{"formula": "thallium hexafluoroantimonate (TlSbF6)", "sg": "R-3m", "case": "C2/m starting geometry", "xc": "r2SCAN", "second-order elastic constant C33 [GPa]": 40.06, "second-order elastic constant C44 [GPa]": 4.09, "energy difference ΔE with respect to the R-3m phase [meV atom⁻¹]": -0.01, "ν (Hill average)": 0.341, "polycrystalline longitudinal elastic wave velocity v_l [km/s]": 2.505, "transverse acoustic velocity v_T in polycrystalline form [km/s]": 1.230}
{"formula": "Sc4BiS3", "sg": "I4/mmm", "case": "-2% [110] uniaxial strain", "xc": "PBEsol", "V/N [Å3/atom]": 19.4}
{"formula": "Nb3NiO8", "sg": "Cm", "xc": "OFR2", "calculated electronic band gap [eV]": 0.00}
{"formula": "Nb6CuAsP", "sg": "P-6", "case": "biaxial ε_∥ = +2.4%, (0001) plane", "xc": "r2SCAN", "density of states N(E) averaged over approximately E_F ± 0.2 eV [states/eV per atom]": 0.818, "E_strain [meV atom⁻¹]": 13.50, "mean biaxial stress (tension positive) [GPa]": 5.590}
{"formula": "Ag4SF2", "sg": "I4/mmm", "xc": "HSE06+D3", "calculated electronic band gap [eV]": 2.09}
{"formula": "Mg2Y3Ga", "sg": "P-3m1", "xc": "r2SCAN", "bulk elastic modulus [GPa]": 52}
{"formula": "Au7Ni", "sg": "I4/mmm", "xc": "PET-OMat-S (machine-learned potential)", "second-order elastic constant C44 [GPa]": 24.30, "ν (Hill average)": 0.448, "polycrystalline longitudinal elastic wave velocity v_l [km/s]": 3.033, "transverse acoustic velocity v_T in polycrystalline form [km/s]": 0.933, "Debye temperature Θ_D from the average sound velocity [K]": 122.9}
{"formula": "Ti6MoAl5", "sg": "Cmmm", "xc": "EAM (force field)", "remark": "without LO-TO splitting", "highest-frequency Γ mode without LO–TO splitting [cm⁻¹]": 284}
{"formula": "YbSbO4", "sg": "I41/amd", "xc": "DD-r²SCANH", "remark": "4f levels left out", "calculated electronic band gap [eV]": 5.25}
{"formula": "CsHgNO3Cl2", "sg": "P63/mmc", "case": "biaxial ε_∥ = -0.5%, (10-10) plane", "xc": "HSE06", "calculated electronic band gap [eV]": 4.67, "measured": "unstrained CsHgNO3Cl2 (P63/mmc): band gap = 3.1 eV"}
{"formula": "BaCdMnO4", "sg": "Fmm2", "xc": "r2SCAN", "ΔH_f [eV atom⁻¹]": -2.04}
{"formula": "TaSnS3Se", "sg": "Pm", "xc": "HSE06", "remark": "doubtful: it includes the strain energy of another functional's geometry", "ΔH_f [eV atom⁻¹]": -0.67}
{"formula": "GdAl2", "sg": "Fd-3m", "xc": "LDA", "net spin moment [Bohr magnetons per atom]": 2.50, "measured": "saturation moment per atom = 2.32 μB (C15)"}
{"formula": "ZrNbCu2Sn4", "sg": "Cmm2", "case": "P4mm atomic arrangement", "xc": "r2SCAN", "V/N [Å3/atom]": 19.4}
{"formula": "Ti5Mo4Ir", "sg": "P4/mmm", "xc": "HSE06", "density of states N(E) averaged over approximately E_F ± 0.2 eV [states/eV per atom]": 1.059}
{"formula": "vanadium digermanide (VGe2)", "sg": "P6222", "case": "biaxial ε_∥ = +3.6%, (11-20) plane", "xc": "MACE-MPA-0 (machine-learned potential)", "V/N [Å3/atom]": 15.4}
{"formula": "iron digermanide (FeGe2)", "sg": "P4/mmm", "case": "NSP calculation", "xc": "MS0", "calculated electronic band gap [eV]": 0.00, "measured": "FeGe2 (I4/mcm): band gap = 0 eV (metallic, no gap)"}
{"formula": "MgHg3Te4", "sg": "Amm2", "xc": "PET-OMat-S (machine-learned potential)", "ΔH_f [eV atom⁻¹]": -0.33}
{"formula": "InAlSe2", "sg": "I-42d", "xc": "HSE06", "density [g cm⁻³]": 4.420, "avg. NN distance r_NN [Å]": 2.607, "a [Å]": 7.227, "c [Å]": 8.624, "avg. NN distance at the Se site (2 neighbors) [Å]": 2.395}
{"formula": "Hf3Ta3Si4", "sg": "Amm2", "case": "lattice parameters set to Ti3Ta3Si4 values", "xc": "r2SCAN", "avg. NN distance r_NN [Å]": 2.491, "avg. NN distance at the Hf site (6 neighbors) [Å]": 2.630}
{"formula": "Sr2Ca2Sn3GeN4", "sg": "Pm", "xc": "PBEsol", "density of states N(E) averaged over approximately E_F ± 0.4 eV [states/eV per atom]": 0.203}
{"formula": "C5H4F2OS2", "sg": "C2/c", "xc": "HSE06+D3(BJ)", "calculated min. direct gap [eV]": 4.522, "shear modulus (VRH average) [GPa]": 3.98, "E_VRH [GPa]": 10.22, "ν (Hill average)": 0.283}
{"formula": "Ti8NiHg3", "sg": "P4/mmm", "xc": "HSE06", "remark": "doubtful: it includes the strain energy of another functional's geometry", "ΔH_f [eV atom⁻¹]": -0.16}
{"formula": "IrRhSn4", "sg": "P4/mmm", "xc": "RPA@r²SCAN", "ΔH_f [eV atom⁻¹]": -0.37}